Computed values

[MACE-MPA-0 (machine-learned potential)] indium(II) sulfide, isolated sheet, with the lattice vectors of InSe: frequency of the lowest Γ-point optical mode (negative values denote imaginary frequencies) = 44.91 cm^-1
[RPBE] BaIn2 (P4/nmm): frequency of the lowest Γ-point optical mode (negative values denote imaginary frequencies) = 49.15 cm^-1
[MACE-MPA-0 (machine-learned potential)] monoclinic Pb2TeSe5 (C2/c): frequency of the lowest Γ-point optical mode (negative values denote imaginary frequencies) = -85.49 cm^-1
[PET-MAD-S 1.6 (machine-learned potential)] rhombohedral Ge5Si9 (R3m): frequency of the lowest Γ-point optical mode (negative values denote imaginary frequencies) = 45.40 cm^-1
[DFT-PBEsol] monoclinic GeSi2 (C2/m), +3% (001) biaxial strain, out-of-plane dimension fixed: frequency of the lowest Γ-point optical mode (negative values denote imaginary frequencies) = 102.7 cm^-1
[DFT-PBEsol] orthorhombic ZnInAlO4 (Imma): frequency of the lowest Γ-point optical mode (negative values denote imaginary frequencies) = 97.85 cm^-1, mean electronic dielectric constant ε∞ = 4.128, directionally averaged long-wavelength refractive index = 2.032
[PET-OMat-S (machine-learned potential)] tantalum(IV) sulfide, isolated sheet, +4% equibiaxial in-plane strain: frequency of the lowest Γ-point optical mode (negative values denote imaginary frequencies) = 196.9 cm^-1
[PET-OMat-S (machine-learned potential)] tetragonal Ga3AlAs4 (P-4m2), (001) plane strained biaxially by +2%: frequency of the lowest Γ-point optical mode (negative values denote imaginary frequencies) = 66.32 cm^-1
[PET-OMat-S (machine-learned potential)] W2SeTe3, isolated sheet, uniaxial strain of +3% in the sheet plane, transverse to the shortest primitive vector, no Poisson relaxation: frequency of the lowest Γ-point optical mode (negative values denote imaginary frequencies) = 69.45 cm^-1
[PET-OMAD-S (machine-learned potential)] Li2SnMoO6 (R-3), -4.5% biaxial strain in the (0001) plane: frequency of the lowest Γ-point optical mode (negative values denote imaginary frequencies) = 171.0 cm^-1
[SevenNet-0 (machine-learned potential)] tetragonal Li2AgF6 (P-421m): frequency of the lowest Γ-point optical mode (negative values denote imaginary frequencies) = 21.34 cm^-1
[DFT-PBE] tetragonal zirconium oxide sulfide, (001) plane strained biaxially by -1.5%: frequency of the lowest Γ-point optical mode (negative values denote imaginary frequencies) = 164.4 cm^-1
[SevenNet-0 (machine-learned potential)] hexagonal ZrSi2C3 (P63mc): frequency of the lowest Γ-point optical mode (negative values denote imaginary frequencies) = 43.94 cm^-1
[PET-OMat-S (machine-learned potential)] Hg5S4Te (I-4m2): frequency of the lowest Γ-point optical mode (negative values denote imaginary frequencies) = 11.86 cm^-1
[DFT-PBE] cubic AuInAl (F-43m): frequency of the lowest Γ-point optical mode (negative values denote imaginary frequencies) = 138.4 cm^-1
[MACE-MPA-0 (machine-learned potential)] tetragonal MnCoPdFe (P4mm): frequency of the lowest Γ-point optical mode (negative values denote imaginary frequencies) = 128.8 cm^-1
[DFT-PBE] tetragonal scheelite NaO4I, at 3 GPa: frequency of the lowest Γ-point optical mode (negative values denote imaginary frequencies) = 93.14 cm^-1, mean electronic dielectric constant ε∞ = 3.380, directionally averaged long-wavelength refractive index = 1.839 [measured: NaO4I (I41/a) at ambient pressure: refractive index 1.705 (powder, at 589 nm, in the basal plane, grain immersion in white light)]
[GFN1-xTB (tight binding)] trigonal titania (P3221), (0001) plane strained biaxially by -0.8%: frequency of the lowest Γ-point optical mode (negative values denote imaginary frequencies) = 31.17 cm^-1
[DFT-PBE] tetragonal hafnium titanate (P-4m2), with the lattice vectors of HfZrO4: frequency of the lowest Γ-point optical mode (negative values denote imaginary frequencies) = -163.2 cm^-1
[PET-OMAD-S (machine-learned potential)] bismuth telluride iodide, isolated sheet, +1.5% equibiaxial in-plane strain: frequency of the lowest Γ-point optical mode (negative values denote imaginary frequencies) = 61.41 cm^-1
[MACE-MPA-0 (machine-learned potential)] SnSe2, sheet: frequency of the lowest Γ-point optical mode (negative values denote imaginary frequencies) = 111.6 cm^-1
[PET-OMat-S (machine-learned potential)] CrTiCN (P4/mmm) (remark: not the ground state): frequency of the lowest Γ-point optical mode (negative values denote imaginary frequencies) = -82.75 cm^-1
[PET-MAD-S 1.6 (machine-learned potential)] hexagonal MgCdSe2 (P63mc): frequency of the lowest Γ-point optical mode (negative values denote imaginary frequencies) = 31.93 cm^-1
[DFT-PBEsol] cubic cuprous nitride (Pm-3m), uniaxial strain ε = -3.6% along [001]: frequency of the lowest Γ-point optical mode (negative values denote imaginary frequencies) = 81.82 cm^-1